crystal	symmetry	case	functional	result	measured
NiBa2PoO6	No. 225	-	r2SCAN+U	ρ 7.51 g/cm^3; decomposition energy ΔEd (compound minus competing phases) -24 meV atom⁻¹	-
SbCH3Cl2	No. 6	-	r2SCAN+rVV10	formation enthalpy -0.5 eV/atom	-
ZnCu2Si	No. 139	without spin polarization	r²SCAN	V/N 12 A^3/atom	-
Al3TaScC4	No. 187	-	GGA-PBE	ρ 5.67 g/cm^3; decomposition energy ΔEd (compound minus competing phases) 68 meV atom⁻¹; cohesion energy 6.34 eV/atom; density of states at the Fermi level 0.19 per eV per atom	-
VCr2O5	No. 2	-	r2SCAN+U	ρ 4.87 g/cm^3; decomposition energy ΔEd (compound minus competing phases) 9 meV atom⁻¹	-
SmZn	Pm-3m	-	GGA-PBE	incompressibility 56 GPa	-
ZrMnIr2	Fm-3m	double counting: fixed, kelvin: 600	PBEsol+DMFT at 600 K with a fixed double counting	magnetic-ion character at the poorer band edge in DMFT, set to 0 if gapless or if a wide band determines the gap 0.0 %	-
Be5MgSiC4	No. 160	-	r²SCAN	V/N 8 A^3/atom	-
Al6MgP6Te	No. 173	-	r²SCAN	formation enthalpy -0.7 eV/atom	-
4H-BaMnO3	P63/mmc	-	r2SCAN+U	formation enthalpy -2.5 eV/atom	-
La3TiSb5	P63/mcm	-	r²SCAN	ρ 7.05 g/cm^3; decomposition energy ΔEd (compound minus competing phases) -5 meV atom⁻¹; cohesion energy 4.41 eV/atom; density of states at the Fermi level 0.31 per eV per atom	-
Bi2PtK2	No. 14	-	r2SCAN+rVV10	incompressibility 34 GPa	-
PtRh3Ni4	No. 115	-	GGA-PBE	largest local moment 0.55 μ_B; μ0M 0.32 T; absolute value of the spin polarization at EF 11 %; energetic preference for ferromagnetism over the lowest-lying alternative ordering 4 meV per magnetic atom	-
BaSe2	No. 194	-	HSE06+D3	theoretical direct gap Eg^dir 2.56 eV; ρ 4.34 g/cm^3; decomposition energy ΔEd (compound minus competing phases) 246 meV atom⁻¹	BaSe2 (ThC2 type, C2/c): density 4.94 g/cm³ (X-ray diffraction)
V5O12	No. 2	-	r²SCAN	V/N 11 A^3/atom	-
BaLiNa3	No. 107	-	r²SCAN	ρ 1.70 g/cm^3; decomposition energy ΔEd (compound minus competing phases) 50 meV atom⁻¹; cohesion energy 1.33 eV/atom; density of states at the Fermi level 0.70 per eV per atom	-
GaLi	No. 227	-	GGA-PBE	V/N 15 A^3/atom	volume 14.54 Å³/atom (diffraction)
OsMnRb2H6	No. 164	-	r2SCAN+rVV10	V/N 16 A^3/atom	-
GaNb4S8	F-43m	-	GGA-PBE	formation enthalpy -1.0 eV/atom	-
EuGe2	No. 164	-	r²SCAN	formation enthalpy -0.6 eV/atom	-
NbHf2YO8	No. 8	-	r²SCAN	theoretical energy band gap 3.8 eV	-
RhSm	No. 62	-	GGA-PBE	ρ 9.39 g/cm^3; density of states at the Fermi level 0.37 per eV per atom	-
PbF4	I41/a	-	r2SCAN+rVV10	formation enthalpy -2.1 eV/atom	PbF4 (I4/mmm): formation enthalpy -225.1 kcal/mol (single crystal, 298 K)
Mn2NiRaO6	No. 12	-	r²SCAN	formation enthalpy -2.1 eV/atom	-
Fe2AgKTe4	No. 3	-	r²SCAN	largest local moment 3.35 μ_B; μ0M 0.00 T; energetic preference for ferromagnetism over the lowest-lying alternative ordering -305 meV per magnetic atom	-
PdCoCs2F6	No. 123	double counting: following, kelvin: 600	PBEsol+DMFT at 600 K	magnetic-ion character at the poorer band edge in DMFT, set to 0 if gapless or if a wide band determines the gap 27 %	-
Cr2CuO7	No. 15	-	r2SCAN+U	theoretical band gap after filling with lithium 1.08 eV	-
SnS2C2N2	No. 2	-	r2SCAN+rVV10	formation enthalpy 0.1 eV/atom	-
FeCoBa2O6	No. 12	-	r2SCAN+U	total magnetic moment per atom 0.5 μB per atom	-
SnTi2S5	No. 11	start: r²SCAN	GW (G0W0 from r2SCAN)	theoretical energy band gap 1.1 eV	-
Th2(Te2O6)(SO4)2	P21/c	-	r²SCAN	ρ 5.73 g/cm^3; decomposition energy ΔEd (compound minus competing phases) 16 meV atom⁻¹; cohesion energy 5.32 eV/atom	-
K3Ni2F8	Cmmm	-	r2SCAN+U	ρ 3.36 g/cm^3; decomposition energy ΔEd (compound minus competing phases) 23 meV atom⁻¹	-